First-principles data

MgMn2Ir in Ama2, (100) surface, 6.7 Å film by DFT (PBE) (remark: not the ground state) -> theoretical bandgap 0.0 eV
GeSi4C in Cm by PET-MAD-S 1.6 (machine-learned potential) -> Hill shear modulus 72.20 GPa, polycrystalline Young's modulus (Hill) 177.3 GPa
Ba4ZrTiSn2O12 in I4/mmm by r2SCAN meta-GGA (remark: doubtful) -> directional harmonic mean hole mass ⟨1/mh*⟩⁻¹ 1.466 mₑ
hafnium palladium silicide HfPdSi in Pnma by DFT (PBE) -> unit cell dimension a 6.604 angstrom, b-axis length 3.883 angstrom, c-axis lattice parameter 7.608 angstrom, volumetric mass density 10.66 g/cm³, average nearest-neighbor distance 2.574 angstrom, shortest nearest-neighbor distance 2.490 angstrom; vs measured: a = 6.57, b = 3.874, c = 7.565 Å (diffraction, on the paper's own axes)
ordered Sn0.5Si0.5O2 in Pc by DFT (PBEsol) (remark: without LO-TO splitting) -> ω_max(Γ) 1037 cm⁻¹
Zn3CdSe4 in P-43m by DFT (PBEsol) -> bulk modulus K 69 GPa
ordered YRe2Si0.5Ge0.5C in Amm2 by DFT (PBE) (remark: doubtful: the cell and its end members may not have kept one structure) -> mixing energy relative to YRe2SiC and YRe2GeC in the Cmcm structure -0.645 meV atom⁻¹
B2 RhAl in Pm-3m, (110) surface, 10.6 Å film by DFT (PBE) -> specific surface energy 1.8 J/m2
1T-HfSe2, sheet, 3-layer-thick film by HSE06@PBE -> theoretical bandgap 1.1 eV; vs measured: bulk HfSe2 (CdI2 type, P-3m1): band gap = 1.13 eV (indirect, optical absorption)
rutile CrO2 in P42/mnm, (001) surface, 7.3 Å film by WC (remark: doubtful: it includes the strain energy of another functional's geometry) -> specific surface energy 1.9 J/m2
CoNiAl2 intermetallic in P4/mmm, (110) facet, slab thickness = 8.2 Å by DFT-LDA -> net magnetic moment μ 0.0 μ_B/atom
Ga2AlPAs2 in P3m1, (11-20) surface, 6.0 Å film by DFT (PBE) -> average nearest-neighbor distance 2.416 angstrom, height difference between the highest and lowest nuclei in the film 4.564 angstrom, shortest nearest-neighbor distance 2.339 angstrom
Al4Te2SeS, P substituting for S in a sheet, 1 in 4 by DFT-LDA (remark: doubtful: it includes the strain energy of another functional's geometry) -> substitutional energy 2.0 eV
tungsten chromium sulfide WCrS4 in P-6m2, neutral vacancy on the S sublattice (V_S) (next to 3 Cr), 24-atom supercell by rVV10 (remark: doubtful: the moment doesn't fit the electron count, so bands are partly filled on this k-mesh) -> theoretical E_LUMO − E_HOMO 0.000 eV
SnSe, (001) film, about 12 Å thick, with S for the outermost Se by rev-vdW-DF2 -> electron affinity χ 3.8 eV
indium gallium oxide InGaO3 in R3c, neutral H interstitial (H_i), 40-atom supercell by DFT (PBEsol) -> theoretical maximum gap around the Fermi energy 1.618 eV, theoretical E_LUMO − E_HOMO 0.000 eV; vs measured: undoped InGaO3 (β-Ga2O3 type, C2/m): band gap = 3.3 eV (approximate)
Sc2GeSiO7 in Cm by DFT (PBE) -> E_form -2.9 eV/atom
niobium tungsten sulfide NbWS4, sheet by r2SCAN meta-GGA -> work function Φ 6.1 eV
lithium gold phosphide Li2AuP in P6_3/mmc, Cd incorporated on the Li sublattice (Cd_Li), substituted fraction x = 1/16 by r2SCAN+SOC -> DOS near EF (about ±0.4 eV) 0.120 states/eV per atom
Pt2Sn3 intermetallic in P6_3/mmc, (0001) facet, slab thickness = 13.0 Å by PET-OMAD-S (machine-learned potential) -> specific surface energy 0.8 J/m2
ordered Hf0.5Zr0.5O2 in P2_1/m by HSE06@PBE -> theoretical lowest direct bandgap 6.383 eV
rutile MgF2 in P42/mnm, (001) surface, 4.6 Å film by WC (remark: doubtful: it includes the strain energy of another functional's geometry) -> specific surface energy 1.1 J/m2
TiNbN2 in P-6m2 by DFT (PBEsol) -> theoretical bandgap 0.0 eV
ordered Sn0.25Si0.75 in Fmm2, (010) facet, film thickness: 9.6 Å, termination: H by DFT (PBEsol) -> electron affinity χ 3.8 eV
Mo2Co2Ni intermetallic in I4/mmm, (110) facet, slab thickness = 5.5 Å by DFT (PBEsol) -> net magnetic moment μ 0.6 μ_B/atom
molybdenite (MoS2) in P6_3/mmc, neutral interstitial Mo (Mo_i), 24-atom supercell by revTPSS (remark: doubtful) -> total spin magnetic moment of the cell 0.250 μ_B, maximum site-projected spin moment 0.088 μ_B
2H-WTe2, sheet, 4-layer-thick film by MS2 -> electron affinity χ 3.8 eV
Nb5C2N3 in P-6m2 by r2SCAN meta-GGA -> DOS near EF (about ±0.4 eV) 0.397 states/eV per atom
theta-TaN in P-6m2, neutral Ta vacancy, 36-atom cell, N-rich by rev-vdW-DF2 (remark: doubtful: it includes the strain energy of another functional's geometry) -> formation energy 0.7 eV
orthorhombic tridymite (SiO2) in C222_1, (110) facet, slab thickness = 4.4 Å by PBE+D3(BJ) (remark: doubtful: it includes the strain energy of another functional's geometry) -> specific surface energy 0.6 J/m2; vs measured: SiO2 (phase not stated): mean surface energy = 0.307 J/m² (silica)
WC-type NbN in P-6m2, (11-20) surface, 5.9 Å film by DFT (PBEsol) -> specific surface energy 3.2 J/m2
Heusler CuAuZn2 by DFT (PBE) -> E_form -0.1 eV/atom